{"formula": "Al2Ga3N4P", "sg": "Cm", "case": "magnesium replacing aluminum (site 1 of 2), 1/6 substitution", "xc": "RS-DDH", "calculated HOMO-LUMO energy gap ΔEHL [eV]": 0.000}
{"formula": "VIr3", "sg": "Pm-3m", "xc": "SOGGA", "cell volume per atom [Å3/atom]": 13.6, "experiment": "volume 13.83 Å³/atom (diffraction)"}
{"formula": "Pb2Ti6O(10-10) surface", "sg": "P-3m1", "case": "slab thickness = 20.6 Å", "xc": "vdW-DF2", "work function φ [eV]": 4.32}
{"formula": "AgTi2", "sg": "I4/mmm", "case": "antimony replacing silver, 1/9 substitution", "xc": "DFT-r2SCAN", "unit-cell edge length a [angstrom]": 2.925, "cell length c [angstrom]": 12.12, "avg. dopant–NN distance (12 neighbors) [angstrom]": 2.956, "per-atom volume change ΔV/V0 [%]": 1.192}
{"formula": "AuYSrSe3", "sg": "P21/m", "xc": "DFT-HSE06", "calculated E_gap [eV]": 1.17}
{"formula": "α-YC2", "case": "lutetium replacing yttrium, 1/8 substitution", "xc": "HSE12s", "D(E) averaged from about 0.4 eV below to about 0.4 eV above EF [states/eV per atom]": 0.220}
{"formula": "Mo2SSeTe2", "sg": "C2/m", "case": "2D sheet, 2-layer stack", "xc": "rev-vdW-DF2", "EA [eV]": 3.72}
{"formula": "HfScP2", "sg": "R-3m", "xc": "DFT-PBEsol", "cell volume per atom [Å3/atom]": 17.7}
{"formula": "Mo5B2As", "sg": "I4/mcm", "xc": "DFT-r2SCAN", "cell volume per atom [Å3/atom]": 12.8}
{"formula": "RbLiCrO4", "sg": "P63", "case": "S substituting for O (5-fold site), 1 in 24", "xc": "r²SCAN+rVV10", "substitution energy E_sub [eV]": 2.59}
{"formula": "Ga3Ir4V", "sg": "C2/m", "xc": "DFT-r2SCAN", "unit-cell edge length a [angstrom]": 5.692, "b lattice parameter [angstrom]": 5.692, "cell length c [angstrom]": 7.425}
{"formula": "Ga4BAs3Sb2", "sg": "R3m", "case": "neutral vacancy on the arsenic sublattice (site 1 of 3), 40 atoms/cell", "xc": "DFT-r2SCAN", "remark": "doubtful: the moment doesn't fit the electron count, so bands are partly filled on this k-mesh", "calculated HOMO-LUMO energy gap ΔEHL [eV]": 0.000}